Simulation summary

1. Sn2S3Se in Fmm2, at 12 GPa: r²SCAN+D3(BJ) N(E) within ~0.2 eV of E_F 0.375 states/eV per atom
2. C8H10N2O6 in P1, at 1.5 GPa: rVV10 V/N 8.3 Å3/atom; vs measured: C8H10N2O6 (P1) at ambient pressure: volume = 9.63 Å³/atom (293 K, diffraction)
3. CaPd5 in F-43m: PET-OMat-S (machine-learned potential) formation energy from the elements -0.34 eV atom⁻¹
4. V5W2 in R-3m: DFT-HSE06 V/N 13.8 Å3/atom
5. BaZnSb2 in I4/mmm: DFT-r2SCAN theoretical band gap 0.00 eV
6. Sr3Al3Ge2TaO14 in P321: DFT-HSE06 V/N 13.2 Å3/atom
7. CdB2Te4 in I422: DFT-HSE06 theoretical band gap 0.00 eV
8. Pb7Si4C3 in R3m: DFT-r2SCAN mass density 7.694 g cm⁻³, ⟨d_NN⟩ 2.358 Å, cell length a 3.709 Å, lattice parameter c 86.88 Å, Pb-site bond distance averaged over the first neighbor shell 2.896 Å
9. MgCd2Sn2O5 in Cm: DFT (LDA) theoretical band gap 0.80 eV
10. AgSb2Te4 in R-3m: SCAN+rVV10 (remark: doubtful) N(E) within ~0.2 eV of E_F 0.482 states/eV per atom
11. BaSrHg2Sb2 in P-3m1, P = 4 GPa: DFT-r2SCAN N(E) within ~0.2 eV of E_F 0.290 states/eV per atom
12. RhCu7 in Fm-3m, -2% equibiaxial strain in (001): DFT-r2SCAN V/N 11.7 Å3/atom